Calculated properties

Measurements on InAgSe2 (I-42d) at ambient pressure find a volume of 27.00 Å³/atom (diffraction). Within DFT (PBEsol), chalcopyrite InAgSe₂ (at 3 GPa) is found to have a volume of 26.0 Å³ per atom.
Al₃GaO₆ (Cm) (-2% biaxial strain in the (100) plane) was studied in DFT (PBE), where its volume equals 9.8 Å³ per atom.
Within r2SCAN+rVV10, PtSnS₄ (C2/m) is found to have a volume of 21.3 Å³ per atom.
LiSbTe₂ (P3̄m1) (-2% uniaxial strain along [0001]) was studied in DFT (PBEsol), where its volume equals 27.2 Å³ per atom.
CdCl2-type NiI₂ was studied in rev-vdW-DF2 (remark: not the ground state), where its volume equals 28.8 Å³ per atom.
Within r2SCAN meta-GGA, CoTi (Pm3̄m) (at 12 GPa) is found to have a volume of 12.5 Å³ per atom.
Within PET-MAD-S 1.6 (machine-learned potential), SnHgSeTe (P4/mmm) is found to have a volume of 27.9 Å³ per atom.
Ti6CN5 (P2/m) (+3% uniaxial strain along [010]) was studied in r2SCAN meta-GGA, where its volume equals 9.8 Å³ per atom.
Within DFT (PBEsol), ZnMgO₂ (R3̄m) is found to have a volume of 9.5 Å³ per atom.
Hf₂YLaO₇ (Imma) (-0.5% biaxial strain in the (100) plane) was studied in SevenNet-l3i5 (machine-learned potential), where its volume equals 13.7 Å³ per atom.
MnCdTe₂ (R3m) was studied in DFT (PBEsol) (remark: not the ground state), where its volume equals 32.3 Å³ per atom.
In experiments on MgS (Fm-3m), the volume is 17.61 Å³/atom (diffraction). Within DFT-LDA, MgS (P63mc) is found to have a volume of 22.4 Å³ per atom.
Within DFT (PBEsol), CoRuSi₄ (R3̄m) (at 10 GPa) is found to have a volume of 13.0 Å³ per atom.
Within DFT (PBEsol), Ta₂As₃P (Cm) (+1% uniaxial strain along [001]) is found to have a volume of 17.3 Å³ per atom.
Within PET-OMat-S (machine-learned potential), AlGaN₂ (P3m1) is found to have a volume of 11.2 Å³ per atom.
AuPt (P6̄m2) (+0.5% uniaxial strain along [0001]) was studied in DFT (PBEsol), where its volume equals 16.0 Å³ per atom.
Pt₂ThSi₂ (P4/nmm) was studied in r2SCAN meta-GGA, where its volume equals 17.9 Å³ per atom.
SnCs₂GeBr₆ (P4/m) was studied in DFT (PBEsol), where its volume equals 35.3 Å³ per atom.
Experiment gives unstrained PtK2Br6 (Fm-3m) a volume of 30.80 Å³/atom (diffraction). vacancy-ordered double perovskite PtK₂Br₆ (Fm3̄m) (+3% biaxial strain in the (001) plane) was studied in SevenNet-l3i5 (machine-learned potential), where its volume equals 33.2 Å³ per atom.
Within PET-OMat-S+D3(BJ) (machine-learned potential), Bi₄ZnMgO₁₂ (Pm) (+0.8% biaxial strain in the (001) plane) is found to have a volume of 13.8 Å³ per atom.
Experimentally, GaMn3N (Pm-3m) has a volume of 11.85 Å³/atom (diffraction). GaMn₃N (Pm3̄m) (no spin) was studied in DFT-LDA, where its volume equals 10.0 Å³ per atom.
Measurements on unstrained CaSb2O6 (P-31m) find a volume of 13.27 Å³/atom (294 K, diffraction). PbSb2O6-type CaSb2O6 (P-31m) (+0.75% uniaxial strain along [1-100]) was studied in DFT (PBEsol), where its volume equals 13.5 Å³ per atom.
Within SevenNet-0 (machine-learned potential), Cs2FeCdC6N6 (Fm-3m) (+1.2% biaxial strain in the (001) plane) is found to have a volume of 19.8 Å³ per atom.
MgGa2As2 (R-3m) was studied in DFT-LDA, where its volume equals 20.5 Å³ per atom.